First-principles data

Within hybrid DFT (HSE06), ScZr<sub>4</sub>N<sub>5</sub> (No. 87) is found to have a theoretical band gap of 0.00 eV.
The (110) surface of Li<sub>2</sub>CdSb (No. 225) (t<sub>film</sub> = 9.5 Å) was studied in DFT (PBEsol), where its theoretical band gap equals 0.00 eV.
Within HSE12s, ZrScPd<sub>16</sub> (No. 12) is found to have a theoretical band gap of 0.00 eV.
BeCdSe2 (Pna21) was studied in hybrid DFT (HSE06), where its theoretical band gap equals 2.83 eV.
Within HSE06+D3(BJ), the (110) surface plane of orthorhombic Ca₂AuN (calcium gold nitride) (Cmcm) (10.3 Å thick film) is found to have a theoretical band gap of 0.26 eV.
Sc<sub>3</sub>Au<sub>2</sub>Zn<sub>4</sub> (No. 12) was studied in r2SCAN-L, where its theoretical band gap equals 0.00 eV.
Within hybrid DFT (HSE06), a (010) film of AuSn4 (about 12 Å thick, with In for the outermost Sn) is found to have a theoretical band gap of 0.00 eV.
The (100) surface of AuAg<sub>2</sub>Sn (No. 119) (t<sub>film</sub> = 8.6 Å) was studied in r2SCAN+rVV10, where its theoretical band gap equals 0.00 eV.
Within HSE12s+SOC, InSn<sub>3</sub>Bi (No. 11) is found to have a theoretical band gap of 0.00 eV.
Within r2SCAN+rVV10, MoGeSi (Fmm2) is found to have a theoretical band gap of 0.00 eV.
Within hybrid DFT (HSE06), MgB<sub>2</sub>C<sub>2</sub> (No. 58) is found to have a theoretical band gap of 2.25 eV.
The (010) surface of In3Al2P3Sb2 (Cm) (8.4 Å film) was studied in hybrid DFT (HSE06), where its theoretical band gap equals 1.76 eV.
ordered YIn<sub>0.5</sub>Ga<sub>0.5</sub>Al<sub>2</sub> (No. 123) was studied in DFT (r2SCAN), where its theoretical band gap equals 0.00 eV.
Within HISS, the (100) surface of CoPt<sub>4</sub>Ni<sub>4</sub> (No. 139) (t<sub>film</sub> = 4.0 Å) is found to have a theoretical band gap of 0.00 eV.
Within MGGAC, an isolated sheet of MnCoO<sub>4</sub> (No. 12) (N = 3 layers) is found to have a theoretical band gap of 0.84 eV.
Within WC, ZrCuAl (No. 187) is found to have a theoretical band gap of 0.00 eV.
Within PBE0@PBE, a sheet of Ga2SeS (R3m) (2 layers) is found to have a theoretical band gap of 3.25 eV.
Within hybrid DFT (HSE06), the (100) surface of ordered Cd<sub>0.5</sub>Zn<sub>0.5</sub>Se (No. 31) (t<sub>film</sub> = 8.2 Å) is found to have a theoretical band gap of 2.71 eV. In the lab, bulk Cd0.5Zn0.5Se (alloy, F-43m) shows a band gap of 2.1 eV (experimental value quoted from Adachi's 2009 compilation).
Within HSEsol, the (001) surface of PtPd<sub>4</sub>Cu<sub>4</sub> (No. 139) (t<sub>film</sub> = 3.7 Å) is found to have a theoretical band gap of 0.00 eV.
Ba7PbSi4O16 (Pm) was studied in DFT (PBEsol), where its theoretical band gap equals 4.43 eV.
The (001) surface of La<sub>2</sub>Au (No. 62) (t<sub>film</sub> = 4.7 Å) was studied in HSE03, where its theoretical band gap equals 0.00 eV.
Al5N2PAs2 (Imm2) was studied in optB88-vdW, where its theoretical band gap equals 0.00 eV.
Within TM, the (311) surface of L12 FePd<sub>3</sub> (t<sub>film</sub> = 6.9 Å) is found to have a theoretical band gap of 0.00 eV. In experiments on bulk FePd3 (Pm-3m), the band gap is 0 eV (a metal, no gap).
The (110) surface of Ba<sub>2</sub>SrMg (No. 123) (t<sub>film</sub> = 9.2 Å) was studied in DFT (PBEsol), where its theoretical band gap equals 0.00 eV.
Within vdW-DF3-opt2, the (100) surface of WTi3Mo2C6 (C2/m) (9.2 Å film) is found to have a theoretical band gap of 0.00 eV.
The (110) surface of V<sub>3</sub>Ru (No. 225) (t<sub>film</sub> = 6.3 Å) was studied in DFT (r2SCAN), where its theoretical band gap equals 0.00 eV.
Ti<sub>5</sub>Zn<sub>2</sub>Al (No. 139) was studied in hybrid DFT (HSE06), where its theoretical band gap equals 0.00 eV.
Within hybrid DFT (HSE06), the (010) surface of Sc<sub>5</sub>ZrSb<sub>6</sub> (No. 12) (t<sub>film</sub> = 18.4 Å) is found to have a theoretical band gap of 0.00 eV.
The (010) surface of SrY<sub>2</sub>Ni<sub>4</sub>Ga<sub>2</sub> (No. 12) (t<sub>film</sub> = 6.1 Å) was studied in hybrid DFT (HSE06), where its theoretical band gap equals 0.00 eV.
The (100) surface of ordered Hf<sub>0.2</sub>Ti<sub>0.8</sub>C (No. 12) (t<sub>film</sub> = 8.9 Å) was studied in HISS, where its theoretical band gap equals 0.00 eV.
Within hybrid DFT (HSE06), TiV6Mn2 (C2/m) is found to have a theoretical band gap of 0.00 eV.
Hf<sub>2</sub>MnFe<sub>3</sub> (No. 166) was studied in HISS, where its theoretical band gap equals 0.00 eV.